compound, symmetry, functional, result, measured
Ta3RuCN3, "Pm, monoclinic", HSE, energy of formation -0.71 eV per atom, -
vacancy-ordered double perovskite Cs2PtBr6, "Fm-3m, cubic", r²SCAN, calculated band gap 1.58 eV, optical gap = 1.88 eV (powder)